[DFT (r2SCAN)] Sr2AgPdAu8 (P-6m2), superlattice, 2/2 stacking (remark: doubtful: differences from other cells or methods may come from unequal k-meshes, smearings or other settings): unit cell dimension a = 5.606 Å, lattice constant c = 18.52 Å, Pd–neighbour distance averaged over the 6 closest atoms = 2.802 Å, Ag–neighbour distance averaged over the 6 closest atoms = 2.838 Å
[r²SCAN+rVV10] GeSb2Se4, isolated sheet, bilayer, one layer rotated by 180°, Se directly above Ge: unit cell dimension a = 3.975 Å, mean NN distance = 2.765 Å, thickness between the outermost atoms = 23.82 Å, vertical separation of the two layer centers = 13.38 Å
[DFT (r2SCAN)] LiCu4In (F-43m): unit cell dimension a = 6.936 Å, ρ_calc = 7.485 g cm⁻³, mean NN distance = 2.589 Å, Cu–neighbour distance averaged over the 6 closest atoms = 2.452 Å
[DFT (r2SCAN)] ZnWN2 (P63mc): unit cell dimension a = 2.923 Å, lattice constant c = 11.48 Å, ρ_calc = 10.84 g cm⁻³, mean NN distance = 1.994 Å, W–neighbour distance averaged over the 6 closest atoms = 2.119 Å
[DFT (r2SCAN)] HfNbCr4 (F-43m): unit cell dimension a = 6.980 Å, ρ_calc = 9.362 g cm⁻³, mean NN distance = 2.607 Å, Nb–neighbour distance averaged over the 16 closest atoms = 2.926 Å
[hybrid DFT (HSE06)] chalcopyrite copper gallium diselenide (I-42d): unit cell dimension a = 5.649 Å, lattice constant c = 11.11 Å, ρ_calc = 5.456 g cm⁻³, mean NN distance = 2.430 Å, Ga–neighbour distance averaged over the 4 closest atoms = 2.428 Å [observed: a = 5.596, c = 11.004 Å (298 K, X-ray diffraction), density = 5.45 g/cm³ (chalcopyrite)]
[DFT (r2SCAN)] TiNb2 (Cmcm): unit cell dimension a = 3.342 Å, unit-cell edge length b = 13.10 Å, lattice constant c = 4.841 Å, ρ_calc = 7.327 g cm⁻³, mean NN distance = 2.712 Å, Ti–neighbour distance averaged over the 14 closest atoms = 3.036 Å
[DFT (r2SCAN)] Ta2Al3 (C2/m): unit cell dimension a = 9.377 Å, unit-cell edge length b = 3.676 Å, lattice constant c = 6.466 Å, ρ_calc = 8.964 g cm⁻³, mean NN distance = 2.728 Å, angle between the a and c axes of the conventional cell = 132.6 °
[DFT (r2SCAN)] CoVS3 (P21/m): unit cell dimension a = 5.955 Å, unit-cell edge length b = 3.280 Å, lattice constant c = 8.022 Å, ρ_calc = 4.533 g cm⁻³, mean NN distance = 2.256 Å, angle between the a and c axes of the conventional cell = 105.5 °
[DFT (PBEsol)] MnCu4ZnAl2 (P4/mmm): unit cell dimension a = 3.927 Å, lattice constant c = 6.506 Å, ρ_calc = 7.092 g cm⁻³, mean NN distance = 2.545 Å, Cu–neighbour distance averaged over the 12 closest atoms = 2.625 Å
[DFT (PBEsol)] AuAg2S2 (I4/mmm): unit cell dimension a = 3.587 Å, lattice constant c = 15.38 Å, ρ_calc = 8.001 g cm⁻³, mean NN distance = 2.399 Å, Ag–neighbour distance averaged over the 4 closest atoms = 2.537 Å
[hybrid DFT (HSE06)] HfSiO4 (hafnium silicate) (I41/amd): unit cell dimension a = 6.560 Å, lattice constant c = 5.946 Å, ρ_calc = 7.024 g cm⁻³, mean NN distance = 1.703 Å, Si–neighbour distance averaged over the 4 closest atoms = 1.621 Å [observed: a = 6.57, c = 5.96 Å (hafnon), density = 6.97 g/cm³ (hafnon (zircon type))]